Computed values

Within vdW-DF3-opt2, alpha-Ca is found to have a C<sub>33</sub> of 22.4 GPa, a C<sub>44</sub> of 10.9 GPa and a C<sub>66</sub> of 10.9 GPa. As measured, it has a C44 of 14 GPa (single crystal).
BiISe [Pnma] was studied in OFR2, where its volume per atom equals 33 Å³/atom. In the lab, it shows a volume of 32.34 Å³/atom (293 K, diffraction).
Within HSE06+D3, brucite Mg(OH)2 [P-3m1] is found to have an enthalpy of formation of -1.8 eV per atom. Measurements on Mg(OH)2 (P-3m1) find a formation enthalpy of -924.8 kJ/mol (298.15 K, assessed experimental reference value).
Within BEEF-vdW, Cl<sub>3</sub>Er [C2/m] is found to have an enthalpy of formation of -2.5 eV per atom. Experiment gives it a formation enthalpy of -998.7 kJ/mol, or -2.588 eV/atom (298 K).
Within HSEsol, NaLiHSiB3O8 [P21/c] is found to have a calculated bandgap of 7.2 eV.
pyrochlore AgO<sub>3</sub>Sb was studied in revPBE+D3, where its volume per atom equals 14 Å³/atom. Experiment gives it a volume of 13.44 Å³/atom (298 K, diffraction).
Within PBEsol, harmonic, on the crystal relaxed again in that, trigonal F<sub>6</sub>Li<sub>2</sub>Zr is found to have a highest zone-center phonon frequency with LO-TO splitting of 620 cm⁻¹.
Within PBE0, AuSi<sub>3</sub>Sr [I4mm] is found to have a unit cell dimension a of 4.397 Å and a unit cell dimension c of 9.999 Å. Experimentally, it has a = 4.409, c = 9.947 Å.
AsK<sub>3</sub>Nb<sub>2</sub>Se<sub>11</sub> [Cc] was studied in DFT (PBEsol), where its calculated minimum vertical gap between the valence and conduction bands equals 1.16 eV.
matlockite-type BrFPb was studied in r2SCAN+D4, where its enthalpy of formation equals -1.9 eV per atom.
Within PBEsol+DMFT at 600 K with a fixed double counting, paramagnetic, 1T-Te<sub>2</sub>Ti (cell and ions relaxed in r2SCAN+rVV10) is found to have a calculated bandgap of 0.0 eV. As measured, Te2Ti (P-3m1) has a band gap of 0 eV (metallic, no gap).
Within r2SCANh, B1 FLi is found to have an isotropic shear modulus of 59.1 GPa, an isotropic Young's modulus of 142 GPa, a Poisson's ratio of a randomly oriented polycrystal of 0.201, a C<sub>11</sub> of 142 GPa, a C<sub>12</sub> of 47.7 GPa and a C<sub>13</sub> of 47.7 GPa. Measurements on it find a shear modulus of 45 GPa, a Young's modulus of 110 GPa, a Poisson's ratio of 0.225, a C11 of 113.97 GPa (NaCl type, single crystal, 298 K, adiabatic) and a C12 of 42 GPa (cubic, single crystal, 298 K).